Benchmark for CaCrO4·H2O (Pbca)

### Volume
| source | value | notes |
|---|---|---|
| PBE0 | 11.53 Å³/atom | calculated |
| r²SCAN | 11.33 Å³/atom | calculated |
| lab | 11.57 Å³/atom | diffraction |

### Density
| source | value | notes |
|---|---|---|
| r²SCAN | 2.84 g/cm³ | calculated |
| PBE0 | 2.79 g/cm³ | calculated |
| lab | 2.79 g/cm³ | - |
| lab | 2.793 g/cm³ | single crystal |